DFT results

In experiments on SrCu2SiS4 (P3121), the band gap is 3.04 eV (powder, 295 K, diffuse reflectance). In experiments on SrCu2SiS4 (trigonal), the density is 3.825 g/cm³ (from X-ray cell).
Q: What does HSE give for SrCu2SiS4 (space group P3_121)?
A: The calculated Eg^dir is 3.34 eV, the calculated band-gap energy (incl. SOC) is 3.29 eV, the density is 3.80 g cm⁻³ and the E_compound − E_competing phases is -47 meV per atom.

Task: estimate the HSE result for CuIn3Sb2Te2 (space group P-4m2).
Answer: calculated Eg^dir 0.49 eV and calculated band-gap energy (incl. SOC) 0.25 eV